Computed values

| Compound | Symmetry | System | Method | Calculated electronic band gap [eV] | experiment |
|---|---|---|---|---|---|
| SrIr2Al3 | P6/mmm | - | r2SCAN meta-GGA | 0.0 | - |
| BiIn2Sb | I-42d | - | r2SCAN+rVV10 | 0.0 | - |
| Al2Te6Zn3 | R3 | - | HSE06 hybrid DFT | 2.5 | - |
| CaCuLi3N2 | Imma | - | HSE06 hybrid DFT | 1.1 | - |
| As3Ca2 | P2/c | - | r2SCAN meta-GGA | 0.4 | - |
| TaMo | Pm-3m | - | r2SCAN meta-GGA | 0.0 | - |
| Sc4Te5Se | C2/m | - | r2SCAN meta-GGA | 0.2 | - |
| Co3Mn4 | I4/mmm | - | r2SCAN meta-GGA | 0.0 | - |
| Ca3CoO6Rh | R-3c | - | HSE06 hybrid DFT | 1.3 | - |
| MoN3Y | C2/c | - | r2SCAN meta-GGA | 2.3 | - |
| zinc(II) selenide | - | - | r2SCAN meta-GGA | 1.9 | band gap 2.6 eV (cubic) |
| CuInSSe | I212121 | - | GW (G₀W₀@r2SCAN) | 0.4 | CuInSSe (I-42d): band gap 1.25 eV (powder, diffuse reflectance) |
| beta-gallium oxide hydroxide | - | - | HSE06 hybrid DFT | 5.3 | GaO(OH) (Pnma): band gap 4.9 eV (nanostructure, UV-vis absorption) |
| TiV3 | Fm-3m | - | r2SCAN meta-GGA | 0.0 | - |
| CCs3FO3 | R-3c | - | r2SCAN+rVV10 | 4.0 | - |
| As3Cs2 | Fmmm | - | HSE06 hybrid DFT | 0.9 | - |
| Al2N2O3SiSr | P212121 | - | r2SCAN meta-GGA | 4.5 | - |
| Hg2Cd2ZnTe5 | I-4m2 | - | GW (G₀W₀@r2SCAN) | 0.9 | - |
| Lu2NiRhO6 | P21/c | - | HSE06 hybrid DFT | 1.2 | - |
| La3N5P | I4/mcm | - | HSE06 hybrid DFT | 0.0 | - |
| SnTe5 | P2/m | - | DFT (PBEsol) | 0.0 | - |
| H6SiC3ONF5 | Pnma | - | HSE06 hybrid DFT | 7.7 | - |
| Ni5O6 | C2/m | - | HSE06 hybrid DFT | 1.9 | - |
| GeInSe3 | P-31m | - | HSE06 hybrid DFT | 1.4 | - |
| InAl2N3 | Cmc21 | - | evGW0 | 4.1 | - |
| O6SnTi2 | P21/c | - | r2SCAN meta-GGA | 2.1 | - |
| AlAs3Sr3 | Cmce | - | HSE06 hybrid DFT | 1.6 | - |
| F3Mg3N | Pm-3m | - | HSE06 hybrid DFT | 5.4 | - |
| ordered Sr0.5Ca0.5O | R-3m | spin-unpolarized | r2SCAN+rVV10 | 3.9 | - |
| BaGe2Rh2 | I4/mmm | - | revTPSS | 0.0 | - |
| ceria (cerium(IV) oxide) | Fm-3m | - | HSE06 hybrid DFT | 3.5 | band gap 3.19 eV |
| CaTi2O4-type magnesium aluminum oxide | - | - | DD-r2SCANH | 9.2 | - |